## hexagonal Nd5Ru19P12 (P-62m, #189)
r2SCAN results
volume: 15.2 Å³/atom

## trigonal Mg3O(OH)4 (P-3m1, #164)
r2SCAN+rVV10 results
volume: 8.2 Å³/atom

## tetragonal NbSe4 (P4/mcc, #124)
r2SCAN results
volume: 22.8 Å³/atom

## tetragonal Te (I422, #97)
r2SCAN+rVV10 results
volume: 51.5 Å³/atom
observed: Te (P3121): volume = 34.00 Å³/atom (diffraction)

## HfTiN2 (P4/mmm)
r2SCAN results
volume: 10.7 Å³/atom

## hexagonal DyAgSn (P63mc, #186)
r2SCAN results
volume: 23.6 Å³/atom

## orthorhombic In2AlP3 (Imm2, #44)
r2SCAN results
volume: 23.8 Å³/atom

## tetragonal Mg2VF6 (P42/mnm, #136)
r2SCAN+U results
volume: 11.4 Å³/atom

## monoclinic AgCuCdSiS4 (Pc, #7)
HSE06+D3 results
volume: 20.0 Å³/atom

## Mg2Ir12Si7 (P-6)
r2SCAN results
volume: 14.6 Å³/atom

## Cu2NiSiO5 (C2/m)
r2SCAN results
volume: 11.2 Å³/atom

## monoclinic HgWO4 (C2/c, #15)
r2SCAN+U results
volume: 13.7 Å³/atom
observed: volume = 13.47 Å³/atom (295 K, diffraction)

## orthorhombic Hf2Zr3In3 (Immm, #71)
r2SCAN results
volume: 22.1 Å³/atom

## orthorhombic perovskite CaIrO3
r2SCAN results
volume: 11.4 Å³/atom
observed: CaIrO3 (Cmcm): volume = 11.31 Å³/atom (205 K, diffraction)

## monoclinic K2Hg3F8 (C2/m, #12)
r2SCAN results
volume: 19.3 Å³/atom

## tetragonal Ti4NbCo5 (P4/mmm, #123)
PBEsol results
volume: 12.9 Å³/atom

## hexagonal Ge2Sb2Te5 (P-3m1, #164)
r2SCAN+rVV10 results
volume: 30.2 Å³/atom

## tetragonal PbY2O2 (I4/mmm, #139)
r2SCAN results
volume: 20.6 Å³/atom

## tetragonal MgAs2 (I4122, #98)
r2SCAN+rVV10 results
volume: 23.9 Å³/atom

## monoclinic RbBSe3 (P21/c, #14)
r2SCAN results
volume: 27.7 Å³/atom
observed: volume = 26.77 Å³/atom (diffraction)

## zinc-blende CoO
r2SCAN results
volume: 11.4 Å³/atom
observed: CoO (Fm-3m): volume = 9.71 Å³/atom (diffraction)

## monoclinic Ag2Mn2Fe(PO4)3 (C2, #5)
r2SCAN+U results
volume: 11.5 Å³/atom

## Ca3PN (Pm-3m)
r2SCAN+rVV10 results
volume: 20.6 Å³/atom
observed: volume = 21.16 Å³/atom (diffraction)

## rhombohedral Sr4NiRe2O12 (R-3m, #166)
r2SCAN results
volume: 12.4 Å³/atom
observed: volume = 12.41 Å³/atom (diffraction)

## hexagonal ThNi2H6 (P6/mmm, #191)
r2SCAN results
volume: 8.0 Å³/atom

## tetragonal RbInTe2 (I4/mcm, #140)
r2SCAN+rVV10 results
volume: 35.9 Å³/atom

## tetragonal K4Mg3H10 (I4/mmm, #139)
r2SCAN results
volume: 13.9 Å³/atom

## BaTa2O6 (P-31m)
HSEsol results
volume: 15.3 Å³/atom

## orthorhombic CuInSe2 (Pna21, #33), non-spin-polarized
r2SCAN results
volume: 24.6 Å³/atom
observed: CuInSe2 (I-42d): volume = 24.30 Å³/atom (293 K, diffraction)

## monoclinic Ra2CoSi2O7 (C2/c, #15)
r2SCAN+U results
volume: 15.7 Å³/atom

## triclinic Ag6SiF12 (P-1, #2)
r2SCAN results
volume: 14.2 Å³/atom

## orthorhombic YRhGe (Pnma, #62)
r2SCAN results
volume: 18.7 Å³/atom